Calculated properties

| Compound | Space group | System | Method | Remark | Result | experimental value |
|---|---|---|---|---|---|---|
| ordered Sn0.375Si0.625 | Cmm2 | uniaxial strain ε = +2% along [100] | PET-OMat-S (machine-learned potential) | - | V/N 26 A^3/atom | - |
| Ba2SrSn3O9 | P4/mmm | - | GGA-PBE | - | ΔE_f -2.2 eV/atom | - |
| NiTa2 | Fm-3m | +1.6% uniaxial strain along [001] | PET-OMAD-S (machine-learned potential) | - | E_strain 0.722 meV atom⁻¹; uniaxial stress σ (positive in tension) 0.881 GPa | - |
| beta-HgS | F-43m | - | PBE0 | - | calculated minimum direct band gap 0.554 eV | HgS (F-43m): optical gap = 0.54 eV (film, absorption edge from transmission and reflection) |
| ordered In0.5Al1.5O3 | Cm | fixed InGa3O6 cell | HSE06 hybrid DFT | - | calculated minimum direct band gap 4.425 eV | - |
| NbRu | P4/mmm | - | GGA-PBEsol | - | lowest optical phonon frequency at Γ (imaginary shown as negative) 133.4 cm^-1 | - |
| BN | F-43m | - | GW (G0W0 from PBE) | - | calculated minimum direct band gap 10.94 eV | BN (hexagonal (h-BN), P63/mmc): smallest direct gap = 6.4 eV (film, 300 K, photocurrent spectroscopy) |
| ordered In0.75Ga0.25Se | Cmmm | - | r2SCAN meta-GGA | - | V/N 24 A^3/atom | - |
| rhodochrosite (MnCO3) | R-3c | - | GGA-PBE | - | net magnetization 0.0 Bohr magnetons per atom | - |
| Nb6WC2N5 | P3m1 | ε_biax = +0.5% in the (0001) plane | GGA-PBEsol | - | ε_zz (z normal to the (0001) plane) -0.192 % | - |
| CuSnO2 | P4mm | uniaxial strain ε = +3% along [100] | DFT-LDA | - | D(E) averaged from about 0.2 eV below to about 0.2 eV above E_F 0.415 states/eV per atom; mean magnitude of the group velocity on the Fermi surface 3.518 10⁵ m/s; uniaxial stress σ (positive in tension) 3.937 GPa | - |
| AlB2N3 | P-6m2 | - | DFT-LDA | doubtful: it includes the strain energy of another functional's geometry | ΔE_f -1.0 eV/atom | - |
| SiO2 | I4/mmm | ε_biax = +0.5% in the (001) plane | GGA-PBE | doubtful | directionally averaged hole effective mass (harmonic mean) 1.761 m_0 | - |
| SrPbTi2O6 | I-42m | - | DFT-LDA | - | calculated minimum direct band gap 1.980 eV | - |
| ScTaO4 | Pnc2 | +1.6% [001] uniaxial strain, lateral dimensions fixed | GGA-PBE | - | calculated energy gap 3.5 eV | - |
| Cs2NiO2 | I4/mmm | - | HSEsol | - | maximum atom-resolved spin moment 1.387 μB | - |